Calculated properties

We ran DFT-PBEsol on Zn$_3$STe$_2$ (I$\bar{4}$m2) and found that its volume is 24.8 Å³ per atom.

We ran DFT (LDA) on ZnCu (R$\bar{3}$m) and found that its volume is 11.8 Å³ per atom. Experimentally, ZnCu (Pm-3m) has a volume of 12.77 Å³/atom (diffraction).

We ran PET-OMat-S (machine-learned potential) on fluorite-type CoSi$_2$ (at 8 GPa) and found that its volume is 12.4 Å³ per atom. When CoSi2 (Fm-3m) at ambient pressure is measured, the volume is 12.87 Å³/atom (diffraction).

When VAs (P6$_3$/mmc) is calculated with DFT (LDA), the computed band gap is 0.00 eV. In the lab, VAs (Pnma) shows a band gap of 0 eV (metallic, no gap).

We ran DFT-PBEsol on fluorite-type TiH$_2$ (-4.5% biaxial strain in the (001) plane) and found that its resistivity from phonons at 300 K (in the basal plane) is 14.60 μΩ cm, its resistivity from phonons at 300 K (along c) is 21.82 μΩ cm, its electron-phonon coupling constant λ is 0.179 and its electrons' mean free path at 300 K is 11.49 nm. When unstrained TiH2 (Fm-3m) is measured, the resistivity is 71 μΩ cm (polycrystal, 298 K, AC impedance at 10 Hz).

When LaYO$_3$ (P$\bar{6}$m2) is calculated with DFT (LDA), the computed band gap is 1.65 eV.

When TiAu2Al (Fm-3m) is calculated with DFT (LDA), the density of states within about 0.2 eV of the Fermi level is 0.561 states/eV per atom and the mean Fermi velocity is 4.397 10⁵ m/s.

We ran DFT-r2SCAN on MoWC2 (P-6m2) and found that its volume is 10.4 Å³ per atom.

When MgZnSSe (P3m1) (-1% biaxial strain in the (0001) plane) is calculated with PET-OMat-S (machine-learned potential), the volume is 23.1 Å³ per atom.

When NaZnSb (P4/nmm) (at 3 GPa) is calculated with DFT-r2SCAN, the computed band gap is 0.00 eV.

When Ga$_2$NAs (P$\bar{4}$m2) is calculated with DFT-HSE06, the computed band gap is 0.00 eV.

When Sr$_3$Ga$_3$SiGe$_2$H$_3$ (R3) is calculated with DFT-PBEsol (remark: doubtful), the mean distance to the nearest neighbour is 2.105 Å.